Simulation summary

antifluorite Li2S [Fm-3m] / PBE+D3(BJ) / volume 14 Å³ per atom [expt.: volume = 15.62 Å³/atom (diffraction)]
HfTa3C4 [Pm-3m], +2% biaxial strain in the (111) plane / DFT-PBE / volume 12 Å³ per atom